Computed values

Ac2GeF2 in P-3m1 / DFT-r2SCAN / ε_inf 8.47 / minimum optical phonon frequency at q = 0 68 1/cm / highest zone-centre phonon wavenumber with the longitudinal-optical (LO) correction 333 1/cm / lowest IR-active phonon frequency 95 1/cm / static birefringence 2.33
Rb3Cd4In6 in I4/mmm / r²SCAN+rVV10 / atomic volume 34.0 Å3/atom
AuBrCl2 in C2/m / rev-vdW-DF2 / E_f -0.30 eV per atom
KSi2N3 in P21/c / DFT-HSE06 / magnetic moment 0.00 μB per atom
WNbB2 in Amm2, pH: 7 / a Pourbaix diagram (r²SCAN, with tabulated energies of ions and oxides) / Pourbaix decomposition energy at pH 7 and 1.23 V 7.06 eV per atom / atomic fraction lost to dissolution or gas evolution at pH 7 and 1.23 V (excluding O and H) 75 % / volume ratio of oxygen-containing solid products to the parent phase at pH 7 and 1.23 V 1.0
SrBa2Si6 in P-3m1 / DFT-PBE / atomic volume 24.8 Å3/atom
Cu7Ba4Ge3P13 in R3c / DFT-r2SCAN / atomic volume 19.2 Å3/atom
Bi2LaLi3 in P-3m1 / DFT-r2SCAN / D_calc 6.50 g/cm³ / E_hull (compound itself excluded from the hull) -28 meV per atom / atomization energy per atom 3.09 eV per atom
Tl2I3Br in C2/m / DD-RSH-CAM with spin-orbit coupling / calculated VBM–CBM gap 2.05 eV
Rh4Mg3As in Im-3m / PBEsol, quasi-harmonic to first order / orientationally averaged linear TEC α at room temperature (GGA-PBEsol) 13.2 10⁻⁶/K / PBEsol mean coefficient of linear thermal expansion (CLTE) between 300 and 1000 K 14.0 10⁻⁶/K / mode-averaged Grüneisen parameter at room temperature calculated with the PBEsol functional 2.26 / thermal pressure coefficient αK_T at room temperature (PBEsol) 6.09 MPa/K
NbO5P in Cc / DFT-r2SCAN / calculated smallest valence-to-conduction band separation at the same k-point 3.81 eV
SrB2O4 in C2, temperature: 300 / Boltzmann equation in PET-MAD, on a structure that the potential relaxed and DFT didn't / direction-averaged lattice thermal conductivity at room temperature from the phonon BTE with a machine-learning interatomic potential 5.00 W/(m·K) / MLIP-BTE average κ_lat at room temperature with no isotope scattering 5.12 W/(m·K) / phonon ⟨Γ/ω⟩ at room temperature (MLIP, BTE) 5.6 % / relative weight of the Wigner coherence term in κ_lat at room temperature (BTE with an ML interatomic potential) 5 % / relative contribution of four-phonon processes to the scattering of heat-carrying modes at room temperature, from the Boltzmann transport equation with a machine-learned potential 21 % / MLIP-BTE mean free path Λ50 at 50% thermal conductivity accumulation at room temperature 7.0 nm